Simulation summary

| compound | symmetry | theory | ΔH$_f$ [eV atom⁻¹] | experiment |
|---|---|---|---|---|
| Th$_2$SbN$_2$ | I4/mmm | r2SCAN+rVV10 | -1.8 | - |
| Li2MoO4 | Fd-3m | DFT (r2SCAN) | -2.3 | Li2MoO4 (R-3): formation enthalpy -1520 kJ/mol (298.15 K, National Bureau of Standards evaluation of thermochemical measurements) |
| K2Li4O3 | I4/mmm | r2SCAN+rVV10 | -1.7 | - |
| L12 AlHf$_3$ | - | DFT (PBE) | -0.2 | - |
| tetragonal KN3 | I4/mcm | r2SCAN+rVV10 | -0.2 | formation enthalpy -0.33 kcal/mol, or -0.00358 eV/atom |
| ThLaN$_2$ | P4/mmm | DFT (r2SCAN) | -1.6 | - |
| LaSrH$_5$ | C2/m | DFT (r2SCAN) | -0.7 | - |
| In$_2$Ni | R$\bar{3}$m | DFT (r2SCAN) | -0.2 | - |